## AgRhS2 [R3m]
HSE06 results
computed minimum direct band gap: 1.827 eV
relative energy E$_{rel}$ (reference: R$\bar{3}$m structure): 48.13 meV per atom

## ordered Mg$_{0.4}$Hg$_{0.6}$Te [I$\bar{4}$m2]
HLE16 results
harmonic average of the effective mass of holes over crystal directions: 0.278 mₑ

## ScSb [P63/mmc], at 0.5 GPa
N12 results
volume per atom: 24.2 Å³ per atom
experimental value: ScSb (Fm-3m) at ambient pressure: volume 25.05 Å³/atom (diffraction)

## CuMnAs [P4/nmm], -3% biaxial strain in the (001) plane
CHGNet 0.3.0 (machine-learned potential) results
remark: not the ground state
lowest q = 0 optical phonon frequency ν$_{opt}$ (minus sign if imaginary): 44.40 cm⁻¹

## MgCdZnO$_{3}$ [P6$_{3}$mc]
LDA results
E$_{f}$: -1.93 eV per atom

## Sn$_{3}$NO$_{4}$F$_{3}$ [R3], under an applied pressure of 5 GPa
r2SCAN results
volume per atom: 14.6 Å³ per atom

## Au5Ni [P4/mmm]
PBEsol results
lowest q = 0 optical phonon frequency ν$_{opt}$ (minus sign if imaginary): 46.55 cm⁻¹

## ordered Sc$_{0.2}$In$_{0.6}$Ga$_{0.2}$N [R3m]
r2SCAN results
volume per atom: 14.5 Å³ per atom

## rhombohedral Al4C3 [R-3m], -1.5% uniaxial strain along [1-100]
PBEsol results
volume per atom: 11.4 Å³ per atom
experimental value: unstrained Al4C3 (R-3m): volume 11.42 Å³/atom (diffraction)

## Na$_{2}$YBiTe$_{3}$Se [Pm]
HSE06 results
E$_{f}$: -1.15 eV per atom

## K$_{5}$H$_{4}$F [R$\bar{3}$m]
PBEsol results
E$_{f}$: -0.72 eV per atom

## ordered Mg$_{0.5}$Cd$_{0.25}$Zn$_{0.25}$O [R$\bar{3}$m], +3% axial strain along [0001] at fixed cross-section
PBEsol results
computed bandgap energy: 1.55 eV

## Li$_{2}$PbSSe$_{2}$ [Cmc2$_{1}$]
PET-OMAD-S (machine-learned potential) results
volume per atom: 24.9 Å³ per atom

## CsRbK2I4 [P2/m]
PBEsol results
polycrystalline transverse sound velocity: 1.236 km/s
Debye temperature Θ$_{D}$ from the average sound velocity: 113.4 K

## ordered Cd$_{0.5}$Hg$_{0.25}$Zn$_{0.25}$S [R3m], +1% axial strain in the [1$\bar{1}$00] direction
HSE06 results
volume per atom: 24.3 Å³ per atom

## Sc4HfTiIn6 [I4/mmm]
TPSS results
remark: doubtful: the cells may be in different spin or electronic states, so their differences needn't come from the stated change
density of states N(E) averaged over approximately E$_{F}$ ± 0.4 eV: 0.752 states/eV per atom

## RhNiAg$_{4}$ [Pmmm]
PBEsol+SOC results
density of states N(E) averaged over approximately E$_{F}$ ± 0.2 eV: 0.822 states/eV per atom
maximum site-projected spin moment: 0.418 μ_B
maximum absolute site-resolved orbital moment m$_{orb}$: 0.076 μ_B

## La4Se3SCl4 [Pm]
PBEsol results
harmonic average of the effective mass of holes over crystal directions: 0.653 mₑ
shear modulus (VRH average): 33.41 GPa
E$_{Hill}$: 86.73 GPa
Γ-point frequency of the computational cell's topmost phonon branch: 245.5 cm⁻¹
alloy formation enthalpy from the Pnma parent compounds LaSeCl and LaSCl: 3.093 meV per atom
Poisson's ratio (Hill): 0.298

## rhombohedral silver fulminate (AgNCO), under an applied pressure of 12 GPa
r2SCAN results
cell parameter a: 13.29 Å
c: 5.870 Å
ρ: 4.988 g/cm^3
mean nearest-neighbour (NN) spacing: 1.419 Å
shortest N–X distance (X in the first shell): 1.167 Å
volume strain ε$_{V}$: -24.59 %
experimental value: AgNCO (trigonal, R-3) at ambient pressure: density 3.796 g/cm³ (single crystal, X-ray density, X-ray diffraction); AgNCO (R-3) at ambient pressure: a = 15.39, c = 5.713 Å (diffraction)

## RbK2NaCl4 [P2/m]
PET-MAD-S 1.6 (machine-learned potential) results
volume per atom: 30.1 Å³ per atom

## MgScTiCSn [Pmmm], +1.5% uniaxial strain along [010]
MACE-MPA-0 (machine-learned potential) results
volume per atom: 17.1 Å³ per atom

## Ag$_{2}$PbSTe$_{2}$ [Cmc2$_{1}$]
PBEsol results
remark: without LO-TO splitting
highest optical phonon frequency at Γ: 243 cm⁻¹

## ordered Cs$_{1.5}$Na$_{0.5}$Mo$_{0.5}$W$_{0.5}$O$_{4}$ [P3m1]
r2SCAN results
computed bandgap energy: 5.08 eV

## MgPb$_{3}$S$_{3}$Se [R3m]
PET-MAD-S 1.6 (machine-learned potential) results
remark: without LO-TO splitting
highest optical phonon frequency at Γ: 288 cm⁻¹

## Pb$_{6}$CdSTe$_{6}$ [R3m]
GFN1-xTB (tight binding) results
compression modulus: 68 GPa

## La2AuAg3 [Pmm2], at 2 GPa
r2SCAN results
remark: without LO-TO splitting
highest optical phonon frequency at Γ: 165 cm⁻¹

## InSnSe3 [P-31m]
r2SCAN+D3(BJ) results
volume per atom: 27.8 Å³ per atom

## tetragonal Cs2K2OIBr [I4mm, tetragonal], cell parameters taken from Cs2Rb2OIBr
HSE06 results
computed bandgap energy: 2.45 eV

## MoNi$_{2}$ [Fd$\bar{3}$m], lattice fixed to that of NbNi$_{2}$
WC results
density of states N(E) averaged over approximately E$_{F}$ ± 0.2 eV: 1.464 states/eV per atom
maximum site-projected spin moment: 0.000 μ_B

## CuAu-ordered InGaSb2 [P-4m2]
PET-OMAD-S (machine-learned potential) results
volume per atom: 31.5 Å³ per atom

## ZrCu$_{2}$Cd [Fm$\bar{3}$m]
PBEsol results
E$_{f}$: -0.19 eV per atom

## CdO (cadmium oxide) [Fm$\bar{3}$m]
PBEsol results
remark: without LO-TO splitting
highest optical phonon frequency at Γ: 259 cm⁻¹
experimental value: highest zone-centre phonon 262 cm⁻¹ (rocksalt, infrared measurements)